DFT results

LAK gives AlB2-type tantalum diboride (space group P6/mmm, hexagonal) (under biaxial strain of +1.5% in the (0001) plane) an average volume per atom of 9.5 Å³/atom. Experimentally, unstrained TaB2 (P6/mmm) has a volume of 8.81 Å³/atom (diffraction).
GGA-PBEsol predicts that HfZrGe2Si2 (space group C2, monoclinic) (uniaxial [001] strain of -1.5%) has an average volume per atom of 16.5 Å³/atom.
MACE-MPA-0 (machine-learned potential) predicts that SnGeSiSe6 (space group P2) has an average volume per atom of 38.2 Å³/atom.
GGA-PBEsol gives CrNbN2 (space group P-6m2) an average volume per atom of 9.4 Å³/atom.